First-principles data

At the PET-OMat-S+D3(BJ) (machine-learned potential) level, In2Al2GaBAs6 (Cm) shows a volume of 22.8 Å³/atom.
According to DFT-PBEsol, scheelite-type ZrGeO4 has a volume of 10.4 Å³/atom. Measurements on ZrGeO4 (I41/a) find a volume of 10.41 Å³/atom (diffraction).
At the WC level, LaPdSi (I41md) shows a volume of 22.0 Å³/atom.
According to rev-vdW-DF2, 1T''-NbTe2 has a volume of 27.4 Å³/atom. As measured, it has a volume of 26.20 Å³/atom (diffraction).
At the DFT-r2SCAN level, Ga2SeTe2 (Imm2) (+3% biaxial strain parallel to (001)) shows a volume of 31.2 Å³/atom.
According to PET-OMAD-S (machine-learned potential), ZnCd2Mg2Te5 (R3m) has a volume of 32.6 Å³/atom.
At the GFN1-xTB (tight binding) level, PtS (P4_2/mmc) (-1% [100] uniaxial strain) shows a volume of 18.6 Å³/atom. Measurements on unstrained PtS (P42/mmc) find a volume of 18.36 Å³/atom (diffraction).
According to DFT-PBEsol, AlGaTa2O8 (Cm) has a volume of 12.1 Å³/atom.